Calculated properties

formula & space group & system & functional & remark & result & experiment \\
\hline
BaBiMnP & I4/mmm, tetragonal & -3% uniaxial strain along [001] & DFT-PBE & not the ground state & lattice parameter along the a axis 4.422 Å; c 22.40 Å; crystallographic density D_x 6.553 g/cc; average nearest-neighbor distance 2.880 Å; minimum distance from P to its nearest neighbors 2.450 Å; maximum distance from P to its first-shell neighbors 2.450 Å & - \\
ordered Ge0.75Si0.25 & R3m, rhombohedral & -0.75% biaxial strain in the (0001) plane & DFT-PBEsol & - & lattice parameter along the a axis 3.933 Å; c 19.46 Å; crystallographic density D_x 4.701 g/cc; average nearest-neighbor distance 2.405 Å; minimum distance from Si to its nearest neighbors 2.395 Å; maximum distance from Si to its first-shell neighbors 2.403 Å & - \\
CoBC12P & Ima2 & - & DFT-PBE & - & lattice parameter along the a axis 5.843 Å; unit cell dimension b 8.567 Å; c 9.027 Å & - \\
MnNiP & P-62m, hexagonal & - & DFT-PBE & - & lattice parameter along the a axis 5.860 Å; c 3.454 Å; crystallographic density D_x 7.013 g/cc; average nearest-neighbor distance 2.260 Å & - \\
HgPbTe2 & R-3m, rhombohedral & at 1 GPa & DFT-r2SCAN & - & lattice parameter along the a axis 4.451 Å; c 21.53 Å; crystallographic density D_x 8.942 g/cc; average nearest-neighbor distance 3.105 Å; minimum distance from Te to its nearest neighbors 3.074 Å; maximum distance from Te to its first-shell neighbors 3.197 Å & - \\
Sn2GeSiO8 & P3m1 & - & DFT-PBEsol & - & lattice parameter along the a axis 5.701 Å; c 9.889 Å; crystallographic density D_x 2.780 g/cc; average nearest-neighbor distance 1.750 Å & - \\
WCrGe2Si2 & Amm2 & -2% biaxial strain in the (100) plane & DFT-PBE & - & lattice parameter along the a axis 4.604 Å; unit cell dimension b 4.482 Å; c 7.801 Å; crystallographic density D_x 9.020 g/cc; average nearest-neighbor distance 2.551 Å; minimum distance from W to its nearest neighbors 2.559 Å & - \\
α-BrNTi & - & -1.5% biaxial strain in the (001) plane & PBE+D3(BJ) & - & lattice parameter along the a axis 3.297 Å; unit cell dimension b 3.866 Å; c 8.364 Å; crystallographic density D_x 4.417 g/cc; average nearest-neighbor distance 2.179 Å; minimum distance from Ti to its nearest neighbors 1.977 Å & BrNTi (Pmmn): a = 3.349, b = 3.927 Å (quoted experiment, on the paper's own axes) \\
Al2GaN7Sc4 & I4mm, tetragonal & +2.25% biaxial strain in the (110) plane & DFT-PBE & - & lattice parameter along the a axis 3.142 Å; c 30.86 Å; crystallographic density D_x 4.381 g/cc; average nearest-neighbor distance 2.107 Å; minimum distance from N to its nearest neighbors 1.998 Å; maximum distance from N to its first-shell neighbors 2.440 Å & - \\
BiNbO6Sr2 & I4/m, tetragonal & - & DFT-PBEsol & - & lattice parameter along the a axis 5.840 Å; c 8.547 Å; crystallographic density D_x 6.530 g/cc; average nearest-neighbor distance 2.135 Å & - \\
S2Se2SnZr & P3m1, trigonal & -1% uniaxial strain along [1-100] & PBE+D3(BJ) & - & lattice parameter along the a axis 3.693 Å; c 11.83 Å; crystallographic density D_x 5.103 g/cc; average nearest-neighbor distance 2.609 Å; minimum distance from Sn to its nearest neighbors 2.589 Å; maximum distance from Sn to its first-shell neighbors 2.692 Å & - \\
Ni3In2S2 & R-3m & +3% uniaxial strain along [0001] & DFT-PBE & - & lattice parameter along the a axis 5.396 Å; c 14.05 Å; crystallographic density D_x 6.606 g/cc; average nearest-neighbor distance 2.341 Å; minimum distance from S to its nearest neighbors 2.175 Å; maximum distance from S to its first-shell neighbors 2.175 Å & unstrained Ni3In2S2 (R-3m): a = 5.365, c = 13.541 Å (powder XRD) \\
ordered ZnS0.75Se0.25 & P3m1, trigonal & -1% uniaxial strain along [0001] & DFT (LDA) & - & lattice parameter along the a axis 3.796 Å; c 12.29 Å; crystallographic density D_x 4.727 g/cc; average nearest-neighbor distance 2.297 Å; minimum distance from Se to its nearest neighbors 2.364 Å; maximum distance from Se to its first-shell neighbors 2.402 Å & - \\
FeS2Se2Zr2 & Cm, monoclinic & - & DFT-PBE & - & lattice parameter along the a axis 13.95 Å; unit cell dimension b 3.725 Å; c 6.471 Å; crystallographic density D_x 5.092 g/cc; average nearest-neighbor distance 2.413 Å; ∠(a, c) of the conventional cell 116.7 deg & - \\
Ge2Sc2Te5 & P-3m1, trigonal & +1.2% biaxial strain in the (0001) plane & rev-vdW-DF2 & - & lattice parameter along the a axis 4.219 Å; c 16.92 Å; crystallographic density D_x 5.560 g/cc; average nearest-neighbor distance 2.928 Å; minimum distance from Sc to its nearest neighbors 2.852 Å; maximum distance from Sc to its first-shell neighbors 3.078 Å & - \\
AgCu2Pt & R-3m, rhombohedral & +1.6% uniaxial strain along [0001] & DFT-PBE & - & lattice parameter along the a axis 2.757 Å; c 53.23 Å; crystallographic density D_x 12.22 g/cc; average nearest-neighbor distance 2.712 Å; minimum distance from Pt to its nearest neighbors 2.684 Å; maximum distance from Pt to its first-shell neighbors 2.757 Å & - \\